Calculated properties

DFT-LDA run on CdP2SnS6 (R-3), two-dimensional structure, thickness 1 layer finished: CBM depth below vacuum = 3.9 eV
optB88-vdW run on delafossite silver indium oxide, (11-20) facet, thickness t = 6.6 Å finished: CBM depth below vacuum = 4.8 eV
r2SCAN meta-GGA run on WMoTe4 (Pmma), sheet, 1 layer finished: CBM depth below vacuum = 3.7 eV
r2SCAN meta-GGA run on alpha-cristobalite silicon(IV) oxide (P4_32_12), (100) facet, thickness t = 12.6 Å finished: CBM depth below vacuum = 3.9 eV [measured: SiO2 (amorphous): electron affinity = 0.9 eV (298 K)]
DFT (PBEsol) run on Mg4S3Te (P3m1), (11-20) facet, thickness t = 4.2 Å finished: CBM depth below vacuum = 3.2 eV
PBE0@PBE run on corundum-type gallia, (0001) facet, thickness t = 4.5 Å finished: CBM depth below vacuum = 2.9 eV [measured: Ga2O3 (C2/m): electron affinity = 4 eV (approximate)]
DFT (PBEsol) run on SnSSe, neutral Sn vacancy (next to 2 S and 4 Se) in a sheet, 27-atom cell (remark: doubtful) finished: CBM depth below vacuum = 5.1 eV
DFT (PBE) run on wurtzite GaSb (P63mc), (10-10) surface, 11.4 Å film finished: CBM depth below vacuum = 4.1 eV [measured: GaSb (zinc blende, F-43m): electron affinity = 4.06 eV]
rev-vdW-DF2 run on SnSO4 (tin(II) sulfate) (Pnma), two-dimensional structure, 2-layer slab finished: CBM depth below vacuum = 4.5 eV
DFT (PBEsol) run on Pb4S3Se (R-3m), (11-20) facet, thickness t = 8.4 Å finished: CBM depth below vacuum = 3.4 eV
DFT (PBEsol) run on strontium hafnium titanium oxide (Sr2HfTiO6) (I4/m), (100) facet, thickness t = 8.4 Å finished: CBM depth below vacuum = 3.2 eV
DFT (PBEsol) run on LuCuNI (P3m1), (11-20) facet, thickness t = 3.7 Å finished: CBM depth below vacuum = 2.5 eV
DFT (PBEsol) run on HfS2, sheet finished: CBM depth below vacuum = 5.9 eV
DFT-LDA run on indium gallium aluminum antimonide (In2GaAlSb4) (P3m1), (11-20) facet, thickness t = 8.9 Å finished: CBM depth below vacuum = 3.9 eV
DFT (PBE) run on CdZn4S5 (I-4m2), (100) surface, 5.9 Å film finished: CBM depth below vacuum = 3.8 eV
DFT (PBE) run on CaMgS2 (R-3m), (10-10) surface, 4.5 Å film finished: CBM depth below vacuum = 2.8 eV
r2SCAN+D3(BJ) run on Sb2Te3 (antimony tritelluride) (R-3m), two-dimensional structure, 2-layer slab finished: CBM depth below vacuum = 4.2 eV
DFT (PBE) run on In5PAs4 (I-4m2), (100) facet, thickness t = 4.3 Å finished: CBM depth below vacuum = 3.7 eV
HSE06 hybrid DFT run on Al4PN3, two-dimensional structure finished: CBM depth below vacuum = 2.8 eV
DFT (PBEsol) run on corundum-type indium sesquioxide (R-3c), (0001) facet, thickness t = 9.8 Å finished: CBM depth below vacuum = 5.6 eV [measured: In2O3 (Ia-3): electron affinity = 4.5 eV]
HSE06@PBE run on Ga2AlP2As (P3m1), (11-20) facet, thickness t = 5.9 Å finished: CBM depth below vacuum = 4.7 eV
DFT-LDA run on NaSnN (P63mc), (11-20) surface, 5.0 Å film finished: CBM depth below vacuum = 3.5 eV
DFT (PBE) run on GeSiO4 (C222_1), (110) facet, thickness t = 10.2 Å finished: CBM depth below vacuum = 4.4 eV
DFT (PBE) run on NaCl-type tin(II) selenide, (001) facet, thickness t = 11.9 Å finished: CBM depth below vacuum = 3.8 eV [measured: SnSe (orthorhombic (GeS-type, Pnma)): electron affinity = 4.03 eV ((100) face, photoemission plus optical absorption)]
DFT (PBE) run on Al5As2Sb3 (I-4m2), (100) facet, thickness t = 8.5 Å finished: CBM depth below vacuum = 4.2 eV
DFT-LDA run on HfSSe, two-dimensional structure finished: CBM depth below vacuum = 5.3 eV
DFT (PBE) run on AlB2P2Sb (P3m1), (11-20) facet, thickness t = 3.6 Å finished: CBM depth below vacuum = 4.1 eV
PBE+D3(BJ) run on Bi2PCl2I (Pmn2_1), two-dimensional structure, thickness 1 layer finished: CBM depth below vacuum = 3.9 eV
DFT (PBEsol) run on CaSO4 (anhydrous calcium sulfate) (F-43m), (110) facet, thickness t = 6.0 Å finished: CBM depth below vacuum = 2.2 eV
DFT (PBEsol) run on indium gallium phosphide (InGa2P3) (Imm2), (010) facet, thickness t = 5.9 Å finished: CBM depth below vacuum = 5.2 eV
DFT-LDA run on Ga3SeS2 (C2/m), two-dimensional structure, 3-layer slab finished: CBM depth below vacuum = 4.4 eV
PBE+D3 run on 3C-carborundum, (110) facet, hydrogen-terminated film, 15.5 Å thick finished: CBM depth below vacuum = 3.4 eV